Experiment gives CrVO4 (Cmcm) an ordered moment of 2.1 μB (powder, for Cr, 4.2 K, low-resolution neutron diffraction). chromium vanadate in C2/m, #12 was studied in r²SCAN+U, where its site magnetic moment (max.) equals 2.32 μB, its μ_0M equals 0.51 T and its E(lowest non-FM order) − E(FM) equals 1 meV per magnetic atom.